First-principles data

Q: What does PET-OMat-S (machine-learned potential) give for RhPdNi<sub>2</sub>Si<sub>2</sub> (P4mm, #99) (remark: without LO-TO splitting)?
A: The maximum zone-center phonon frequency (no LO-TO splitting) is 430 1/cm.

Task: estimate the r2SCAN+D3(BJ) result for BiZnPTe (R-3m, #166).
Answer: calculated density 6.965 g/cc, average nearest-neighbour interatomic distance 2.736 Å, cell length a 4.126 Å, cell parameter along the c axis 42.00 Å and mean Bi-site bond distance (CN = 6) 3.041 Å

Q: What does DFT-LDA give for PdNiInSn (P4mm, #99) (under uniaxial strain of -2.4% in the [001] direction)?
A: The D(E) averaged from about 0.2 eV below to about 0.2 eV above E<sub>F</sub> is 0.381 states/eV per atom and the average Fermi velocity is 6.656 10⁵ m/s.

Task: estimate the MACE-MPA-0 (machine-learned potential) result for Cd<sub>2</sub>LuSbO<sub>6</sub> (C2/m, #12).
Answer: V/N 13.0 Å³ per atom

Q: What does HSE give for Hf<sub>2</sub>ZrPd<sub>4</sub>Ge<sub>2</sub>Si<sub>2</sub> (Immm, #71)?
A: The V/N is 16.3 Å³ per atom.

Task: estimate the HSE12s result for Fe<sub>3</sub>Pd<sub>2</sub>Ni (C2/m, #12) (at 9 gigapascals).
Answer: net magnetic moment μ 1.89 μB per atom

Task: estimate the r²SCAN result for Al<sub>3</sub>Mo<sub>2</sub>Cu (P4/mmm, #123) (biaxial ε<sub>∥</sub> = +1%, (001) plane).
Answer: D(E) averaged from about 0.2 eV below to about 0.2 eV above E<sub>F</sub> 0.513 states/eV per atom, E<sub>strain</sub> 2.436 meV atom⁻¹ and avg. in-plane stress (+ = tension) 2.529 GPa

Task: estimate the PBEsol+D3 result for LiCuIn<sub>2</sub>Se<sub>2</sub>S<sub>2</sub> (C2, #5).
Answer: V/N 22.6 Å³ per atom

Q: What does SevenNet-0 (machine-learned potential) give for Li<sub>2</sub>YbGdF<sub>8</sub> (I-4, #82)?
A: The single-crystal elastic constant C44 is 25.76 GPa, the polycrystalline Poisson's ratio ν (Hill average) is 0.354, the isotropic aggregate V<sub>P</sub> is 4.338 km s⁻¹, the polycrystalline shear wave velocity is 2.062 km s⁻¹ and the elastic-constant Debye temperature T<sub>D</sub> is 298.1 K.

Q: What does GGA-PBEsol give for nickel disilicide (NiSi<sub>2</sub>) (Fm-3m, #225) (biaxial ε<sub>∥</sub> = +0.75%, (001) plane)?
A: The theoretical bandgap energy is 0.00 eV.

Task: estimate the r²SCAN result for Ni<sub>4</sub>InSn<sub>2</sub>Sb (I4/mmm, #139).
Answer: formation energy per atom 0.16 eV per atom

Task: estimate the HSE12s result for LiCuHgSiS4 (I-4).
Answer: theoretical bandgap energy 2.38 eV

Q: What does r²SCAN give for PbHgTe<sub>2</sub> (C2/m, #12) (biaxial ε<sub>∥</sub> = -1.6%, (010) plane)?
A: The theoretical bandgap energy is 0.00 eV.

Task: estimate the MACE-MPA-0 (machine-learned potential) result for Ca<sub>2</sub>PdAu<sub>3</sub>Al<sub>2</sub> (P3m1, #156).
Answer: wavenumber of the lowest-lying optical phonon at the Brillouin zone centre (negative if imaginary) 42.01 1/cm

Task: estimate the GGA-PBEsol result for ScNb<sub>2</sub>O<sub>6</sub> (P2<sub>1</sub>, #4).
Answer: D(E) averaged from about 0.4 eV below to about 0.4 eV above E<sub>F</sub> 0.394 states/eV per atom and relative energy E<sub>rel</sub> (reference: P21/c ordering) 2.624 meV atom⁻¹

Q: What does r2SCAN+rVV10 give for 1T-TaTe2 (P-3m1)?
A: The D(E) averaged from about 0.2 eV below to about 0.2 eV above E<sub>F</sub> is 0.583 states/eV per atom, the average Fermi velocity is 5.116 10⁵ m/s, the isotropic shear modulus μ (Hill approximation) is 23.67 GPa, the modulus of elasticity (Hill average) is 57.76 GPa, the single-crystal elastic constant C11 is 107.6 GPa and the single-crystal elastic constant C12 is 20.38 GPa.

Q: What does DFT-LDA give for TlPbI<sub>2</sub>Br (Pmmm, #47)?
A: The hole eff. mass (directional harmonic avg.) is 0.360 m_0.

Q: What does DFT-LDA give for ordered CdSe<sub>0.2</sub>Te<sub>0.8</sub> (I-4, #82) (remark: doubtful: it includes the strain energy of another functional's geometry)?
A: The formation energy per atom is -0.37 eV per atom.

Task: estimate the TASK result for PbHg<sub>3</sub>S<sub>4</sub> (P-43m, #215).
Answer: electron band mass 0.44 m_0

Task: estimate the AM05 result for FePd<sub>3</sub>B<sub>4</sub> (Pmm2, #25) (120° magnetic spiral).
Answer: theoretical bandgap energy 0.00 eV

Q: What does SevenNet-0+D3(BJ) (machine-learned potential) give for C<sub>15</sub>H<sub>15</sub>N<sub>3</sub>O<sub>2</sub> (P-1, #2) (at 3 gigapascals)?
A: The V/N is 7.7 Å³ per atom.
Experimentally, C15H15N3O2 (P-1) at ambient pressure has a volume of 9.46 Å³/atom (120 K, diffraction).

Q: What does HSE03 give for Sr<sub>3</sub>NiAs<sub>2</sub>O<sub>9</sub> (P-3m1, #164) (in the unit cell of Sr<sub>3</sub>NiSb<sub>2</sub>O<sub>9</sub>)?
A: The largest on-site spin moment is 1.774 μB.

Q: What does PET-OMAD-S (machine-learned potential) give for ScWO<sub>4</sub> (Cmmm, #65)?
A: The V/N is 11.5 Å³ per atom.

Task: estimate the GGA-PBEsol result for K<sub>4</sub>Pb<sub>4</sub>As<sub>2</sub>SbP (Cm, #8).
Answer: hole eff. mass (directional harmonic avg.) 0.458 m_0

Task: estimate the GGA-PBEsol result for Co<sub>6</sub>RuNi (Pmm2, #25).
Answer: D(E) averaged from about 0.2 eV below to about 0.2 eV above E<sub>F</sub> 1.098 states/eV per atom, spin polarization around the Fermi energy -17.65 % and largest on-site spin moment 1.628 μB

Q: What does HSE06+BSE give for C<sub>7</sub>H<sub>10</sub>O<sub>5</sub> (P1, #1) (at 3 gigapascals)?
A: The lowest direct exciton binding energy is 3.357 eV, the first bright exciton energy E<sub>X</sub> is 5.018 eV and the index of refraction at 589 nm (excitons included) is 1.736.

Task: estimate the r2SCAN+D3(BJ) result for Hf<sub>3</sub>TaS<sub>2</sub>Te<sub>5</sub>Se (Pm, #6) (+3% biaxial strain parallel to (010), zero out-of-plane strain).
Answer: theoretical bandgap energy 0.00 eV

Task: estimate the HSE result for SnGe6Se3Te4 (R3m).
Answer: theoretical E<sub>g</sub>^dir 0.649 eV

Task: estimate the PET-MAD-S 1.6 (machine-learned potential) result for Ta4B3P (R-3m).
Answer: V/N 13.1 Å³ per atom

Q: What does GGA-PBEsol give for bcc thallium?
A: The D(E) averaged from about 0.2 eV below to about 0.2 eV above E<sub>F</sub> is 0.445 states/eV per atom, the average Fermi velocity is 12.88 10⁵ m/s, the isotropic shear modulus μ (Hill approximation) is 7.53 GPa, the modulus of elasticity (Hill average) is 21.14 GPa, the single-crystal elastic constant C11 is 41.18 GPa and the single-crystal elastic constant C12 is 34.62 GPa.
As measured, it has a C11 of 43 GPa (at 523 K, by inelastic neutron scattering) and a C12 of 39 GPa (at 523 K, by inelastic neutron scattering). As measured, Tl (P63/mmc) has a shear modulus of 2.67 GPa and a Young's modulus of 8.27 GPa.

Q: What does rev-vdW-DF2 give for As2Te3 (C2/m) (remark: doubtful: it relaxed to a cell whose proportions differ from the given one's by over 8%)?
A: The V/N is 28.7 Å³ per atom.

Q: What does PET-MAD-S 1.6 (machine-learned potential) give for Ga<sub>4</sub>In<sub>3</sub>P<sub>5</sub>As<sub>2</sub> (R3m, #160) (biaxial ε<sub>∥</sub> = -1.5%, (0001) plane)?
A: The E<sub>strain</sub> is 4.897 meV atom⁻¹ and the avg. in-plane stress (+ = tension) is -2.296 GPa.